DFT results

Formula	Symmetry	System	Theory	Remark	Result	experimental value
Cs2AgVS4	Fddd	-	r2SCAN0	-	calculated band gap 3.37 eV	-
Pb4Ga4GeS12	P-421c	-	revTPSS	-	lattice constant a 12.779 Å; lattice constant c 6.098 Å	a = 12.673, c = 6.128 Å
CRe2	P6_3/mmc	-	revPBE+D3	-	formation energy -0.10 eV per atom	-
S3TaTl	Pnma	-	HSEsol	-	lattice constant a 9.204 Å; lattice constant b 3.477 Å; lattice constant c 14.190 Å	a = 9.228, b = 3.503, c = 14.209 Å (diffraction, on the paper's own axes)
Bi2Cl3Cs3I6	P-3m1	-	DFT (PBE)	-	calculated least direct gap 2.18 eV	optical gap 2.07 eV
CeMoO4Cl	Pc	-	revPBE+D3	-	formation energy -2.39 eV per atom	-
chalcopyrite CdSnP2	I-42d	-	PBE+D3	-	lattice constant a 5.906 Å; lattice constant c 11.567 Å	a = 5.9, c = 11.518 Å (chalcopyrite, 298 K)
perovskite F3KMg	-	-	rev-vdW-DF2	without LO-TO splitting	highest zone-center phonon 458 cm⁻¹	highest zone-centre phonon 457 cm⁻¹ (at room temperature, by far-infrared reflectivity, on a single crystal)
BaGd2ZnO5	Pnma	-	r2SCAN+D4	-	calculated band gap 3.48 eV	-
YbIn3	Pm-3m	-	vdW-DF-cx	-	lattice constant a 4.566 Å	a = 4.616 Å (diffraction)
ClOTi	Pmmn	-	r2SCAN meta-GGA	-	formation energy -2.64 eV per atom	formation enthalpy -761.5 kJ/mol (FeOCl type, 298 K)
Ba3GeS5	Pnma	-	BEEF-vdW	-	calculated band gap 2.11 eV	band gap 3.0 eV (orthorhombic, single crystal)
Al4W	Cm	-	DFT-LDA	-	volume 15.5 Å³ per atom	-
alpha-GeSe	Pnma	-	PBE+D3	D3 may have made this false; of the electrons alone, at long wavelengths	refractive index 4.07; birefringence 0.262	refractive index 4.25 (at 589 nm)
B2 TiOs	Pm-3m	on the r2SCAN structure	RPA	-	cohesive energy 7.35 eV per atom	-
spinel CdFe2O4	Fd-3m	-	HSEsol	in its own antiferromagnetic order	magnetic moment 0.00 μB per atom	-